Simulation summary

When Be1 O2 Zn1 in I-42d is calculated with DFT-PBE, the softest optical mode frequency at q = 0 (negative if unstable) is 165.8 cm^-1, the orientationally averaged electronic relative permittivity εr,∞ is 3.857, the mean long-wavelength refractive index is 1.964 and the birefringence (ne − no) is -0.022.
When Al3 Ni3 Ti1 W1 in R3m is calculated with PET-OMat-S (machine-learned potential), the formation energy per atom is -0.29 eV per atom.
We ran DFT-PBEsol on CsRbMnH6 in F-43m and found that its formation energy per atom is -0.11 eV per atom.
We ran RPBE+SOC on LaYO3 in P-3m1 (+1.2% biaxial strain in the (0001) plane) and found that its energy relative to the unstrained structure is 2.954 meV per atom and its avg. in-plane stress (+ = tension) is 2.489 GPa.
We ran LAK on Al1 In2 N4 Y1 in Cm and found that its effective mass of electrons is 0.19 m_e.
We ran DFT-PBEsol on Co5Ni2SiGe3 in P-6m2 (at 9 GPa) and found that its density of states within about 0.4 eV of the Fermi energy is 0.845 states/eV per atom, its spin polarisation near the Fermi level is -22.05 % and its highest spin moment of any atom is 0.741 Bohr magnetons.
When Co4 Ru1 Si10 in R-3m is calculated with DFT-PBE, the formation energy per atom is -0.43 eV per atom.
We ran DFT-PBEsol on Ge1 Ni1 Pd3 Si3 in Pm and found that its ρ is 7.807 g/cc, its average nearest-neighbor distance ⟨dNN⟩ is 2.386 Å, its cell parameter a is 5.508 Å, its lattice parameter b is 3.432 Å, its unit-cell edge length c is 6.017 Å and its β (conventional cell) is 90.02 °.
When Cd1 Cu2 O4 Si1 in P-3m1 (at the lattice parameters of Cu2ZnSiO4) is calculated with DFT-PBEsol, the magnetic moment per atom is 0.00 Bohr magnetons per atom.
When Mg1 O6 Pb1 Sn2 in R3 is calculated with DFT-PBE, the calculated bandgap is 1.80 eV.
When LuCu2InO4 in P-3m1 is calculated with DFT-PBE, the Hill shear modulus is 36.79 GPa, the E_Hill is 100.2 GPa, the C11 is 171.4 GPa, the C12 is 64.42 GPa and the C13 is 90.84 GPa.
We ran DFT-PBE on Nb1 O3 Sr1 in Imma (pressurized to 5 GPa) and found that its atomic volume is 13.0 Å3/atom. In experiments on Nb1 O3 Sr1 (Pnma) at ambient pressure, the volume is 13.07 Å³/atom (diffraction).
We ran DFT-PBEsol on CuAu-ordered GaInP2 in P-4m2 (+1.6% biaxial strain in the (001) plane) (remark: doubtful) and found that its orientationally averaged electronic relative permittivity εr,∞ is 11.62.
When C7 Ta4 Ti2 W1 in Cm (biaxial ε∥ = -2.4%, (001) plane) is calculated with DFT-r2SCAN, the cell parameter a is 13.31 Å, the lattice parameter b is 3.047 Å, the unit-cell edge length c is 7.728 Å, the ρ is 12.37 g/cc, the average nearest-neighbor distance ⟨dNN⟩ is 2.140 Å and the shortest Ta–neighbor distance in the first coordination shell is 2.137 Å.
When Pb2Sn4Se3Te3 in P2/m (-3.6% biaxial strain in the (001) plane) is calculated with DFT-PBEsol, the energy relative to the unstrained structure is 16.23 meV per atom and the avg. in-plane stress (+ = tension) is -2.399 GPa.
We ran DFT (LDA) on CuPt-ordered InAlP2 in R3m (-1.5% biaxial strain in the (0001) plane) and found that its energy relative to the unstrained structure is 5.339 meV per atom and its avg. in-plane stress (+ = tension) is -2.565 GPa.
We ran WC on palladium silicide in Fm-3m and found that its density of states within about 0.2 eV of the Fermi energy is 0.600 states/eV per atom and its ⟨vF⟩ is 5.535 10⁵ m/s.
When CsCl-type LaHg in Pm-3m is calculated with PBE+D3, the atomic volume is 29.0 Å3/atom. In the lab, it shows a volume of 28.85 Å³/atom (diffraction).
When Lu1 O8 Sc1 Ta2 in P2 (+3% axial strain along [001] at fixed cross-section) is calculated with DFT-PBE, the calculated smallest direct gap is 3.911 eV.
When BaSrOS in P4/mmm is calculated with MACE-MPA-0+D3(BJ) (machine-learned potential), the Hill shear modulus is 32.14 GPa, the E_Hill is 80.59 GPa, the C11 is 109.5 GPa, the C12 is 48.47 GPa, the C13 is 19.63 GPa and the C33 is 101.5 GPa.
We ran DFT-PBEsol on Co1 Hf1 Pt6 in P4/mmm and found that its ρ is 19.48 g/cc, its average nearest-neighbor distance ⟨dNN⟩ is 2.736 Å, its cell parameter a is 3.922 Å, its unit-cell edge length c is 7.802 Å and its average Hf-site bond length (12 nearest neighbors) is 2.796 Å.
When Cr1 O3 Pb1 in Pm-3m is calculated with TPSS (remark: not the ground state), the atomic volume is 11.4 Å3/atom.
We ran DFT-PBEsol on La1 O6 Sc1 Ti2 in Cm and found that its atomic volume is 11.9 Å3/atom.
When Ge2 Sn1 in Pnnm is calculated with vdW-DF, the formation energy per atom is 0.30 eV per atom.
We ran PW91 on BiTaO4 in Cmmm and found that its formation energy per atom is -2.20 eV per atom.
We ran MACE-MPA-0+D3(BJ) (machine-learned potential) on Hf2 K1 O6 Sc1 in Amm2 and found that its softest optical mode frequency at q = 0 (negative if unstable) is 82.60 cm^-1.
When ordered In0.5Ga0.5S in P3m1 is calculated with r2SCAN+D3(BJ), the hole effective mass mh* harmonically averaged over directions is 0.520 m_e.
We ran DFT (LDA) on Mn1 O6 Pb2 Ti1 in P4/mmm (under uniaxial strain of -0.8% in the [110] direction) and found that its density of states within about 0.2 eV of the Fermi energy is 0.156 states/eV per atom, its spin polarisation near the Fermi level is 82.72 %, its highest spin moment of any atom is 2.540 Bohr magnetons, its energy relative to the unstrained structure is 0.656 meV per atom and its uniaxial stress σ (positive in tension) is -2.175 GPa.
When HfSn3O8 in Pm (+1.6% uniaxial strain along [100]) is calculated with PBE0, the calculated bandgap is 4.51 eV.
We ran MACE-MPA-0 (machine-learned potential) on Hf1 Mo1 N2 in P-6m2 and found that its softest optical mode frequency at q = 0 (negative if unstable) is 139.4 cm^-1.
We ran PET-MAD-S 1.6 (machine-learned potential) on ordered BaZr0.5Ti0.5O3 in Pmm2 (under uniaxial strain of -0.75% in the [001] direction) and found that its energy relative to the unstrained structure is 0.477 meV per atom and its uniaxial stress σ (positive in tension) is -1.486 GPa.
When Ca2 O6 Pb1 Sn1 in Fm-3m is calculated with DFT-r2SCAN (remark: doubtful), the calculated bandgap is 0.84 eV.